## LiH (#225), geometry: r2SCAN
diffusion Monte Carlo results
cohesive energy: 2.46 eV per atom
experiment: cohesive energy 467.56 kJ/mol (298.15 K, atomisation enthalpy at 298 K)

## Cu (Fm-3m)
DFT-r2SCAN results
cohesive energy: 3.89 eV per atom
experiment: cohesive energy 3.51 eV per atom (with the zero-point energy taken out)

## Eu2O2(SO4) (C2/c)
DFT-r2SCAN results
cohesive energy: 5.27 eV per atom

## B1 PbS, at the r2SCAN+rVV10 geometry
AFQMC results
cohesive energy: 3.78 eV per atom
experiment: cohesive energy 574.2 kJ/mol (standard enthalpy of atomisation at 298 K)

## Li(H2SeO3)(HSeO3) (#7)
DFT-r2SCAN results
cohesive energy: 3.66 eV per atom

## Rh2S3 (Pbcn)
DFT-r2SCAN results
cohesive energy: 4.56 eV per atom
experiment: cohesive energy 4.61 eV per atom

## Ba2BiInS5 (#36)
r2SCAN+rVV10 results
cohesive energy: 4.30 eV per atom

## rock-salt CeN
DFT-r2SCAN results
cohesive energy: 6.08 eV per atom
experiment: cohesive energy 293 kcal/mol (six-coordinate structure)

## rock-salt NaF, geometry: r2SCAN
RPA results
cohesive energy: 3.83 eV per atom
experiment: cohesive energy 3.94 eV per atom (atomization energy of the solid, per formula unit)

## orthorhombic SiP (Cmc21)
DFT-r2SCAN results
cohesive energy: 4.22 eV per atom

## orthorhombic Ag2CrO4
DFT-r2SCAN results
cohesive energy: 4.10 eV per atom

## CoCr2O4 spinel
DFT-r2SCAN results
cohesive energy: 5.41 eV per atom

## rhombohedral Cs4PbBr6
DFT-r2SCAN results
cohesive energy: 3.03 eV per atom

## orpiment (As2S3) (P21/c)
r2SCAN+rVV10 results
cohesive energy: 3.24 eV per atom
experiment: As2S3 (phase not stated): cohesive energy 3.32 eV per atom (heats of formation)

## γ-Si3N4
DFT-r2SCAN results
cohesive energy: 5.84 eV per atom
experiment: Si3N4 (α, P31c): cohesive energy 3993.2 kJ/mol

## TiBe12 (I4/mmm)
DFT-r2SCAN results
cohesive energy: 4.02 eV per atom

## trigonal Mg3Sb2
DFT-r2SCAN results
cohesive energy: 2.53 eV per atom

## cubic FeV2O4
DFT-r2SCAN results
cohesive energy: 5.93 eV per atom

## cubic ScN
DFT-r2SCAN results
cohesive energy: 6.59 eV per atom
experiment: cohesive energy 6.7 eV per atom (rock-salt)

## KInS2 (#15)
r2SCAN+rVV10 results
cohesive energy: 3.59 eV per atom

## 3R-InSe
r2SCAN+rVV10 results
cohesive energy: 3.33 eV per atom

## tetragonal FeSe
r2SCAN+rVV10 results
cohesive energy: 4.20 eV per atom
experiment: cohesive energy 707 kJ/mol (heats of formation)

## antifluorite K2O (#225)
DFT-r2SCAN results
cohesive energy: 2.68 eV per atom
experiment: cohesive energy 2.73 eV per atom (atomization enthalpy at 298 K, from measured heats, thermochemical cycle)

## h-YInO3
DFT-r2SCAN results
cohesive energy: 5.87 eV per atom